Benchmark for LiBaB9O15 (R3c)

Volume: measured: 11.40 Å³/atom (290 K, diffraction); 11.54 Å³/atom (diffraction) | calculated: DFT (r2SCAN) 11.46 Å³/atom